{"formula": "Cd2SeTe5Zn4", "sg": "P1", "xc": "MS-B86bl", "computed largest gap near E_F [eV]": 0.745, "computed energy gap between occupied and unoccupied states [eV]": 0.745}
{"formula": "Cd2Mg3Te6Zn", "sg": "P-4m2", "xc": "DFT (r2SCAN)", "computed largest gap near E_F [eV]": 2.002, "computed energy gap between occupied and unoccupied states [eV]": 2.002}
{"formula": "Rb2LiAsO4", "sg": "P21", "case": "Ba substituting for Rb (7-fold site), 1 in 8", "xc": "hybrid DFT (HSE06)", "computed largest gap near E_F [eV]": 2.480, "computed energy gap between occupied and unoccupied states [eV]": 1.693, "total spin magnetic moment of the cell [μB]": 1, "largest on-site spin moment [μB]": 0.236}
{"formula": "delafossite CuO2Sc", "sg": "R-3m", "case": "substitutional aluminum on the scandium site (AlSc), substitution level 1/7", "xc": "DD-RSH-CAM", "computed largest gap near E_F [eV]": 4.686, "computed energy gap between occupied and unoccupied states [eV]": 4.686, "expt.": "undoped CuO2Sc (3-layer polytype, R-3m): optical gap = 3.88 eV (powder, UV-vis absorption spectra)"}
{"formula": "La4Ti3O12", "sg": "R-3", "case": "Sc substituting for Ti (site 2 of 2), 1 in 6", "xc": "hybrid DFT (HSE06)", "computed largest gap near E_F [eV]": 4.095, "computed energy gap between occupied and unoccupied states [eV]": 0.000, "total spin magnetic moment of the cell [μB]": 1, "largest on-site spin moment [μB]": 0.268, "expt.": "undoped La4Ti3O12 (R-3): band gap = 3.95 eV (powder, diffuse reflectance onset)"}
{"formula": "La5NO2S4", "sg": "P-1", "case": "substitutional arsenic on the nitrogen site (AsN), substitution level 1/4", "xc": "hybrid DFT (HSE06)", "computed largest gap near E_F [eV]": 1.842, "computed energy gap between occupied and unoccupied states [eV]": 1.842}
{"formula": "ordered Ba2Si0.5Ge0.5", "sg": "R-3m", "xc": "r2SCAN50", "remark": "doubtful", "computed largest gap near E_F [eV]": 2.084}
{"formula": "ZrGeO4", "sg": "I41/a", "case": "Zn substituting for Ge, 1 in 4", "xc": "optB88-vdW", "computed largest gap near E_F [eV]": 3.589, "computed energy gap between occupied and unoccupied states [eV]": 0.000}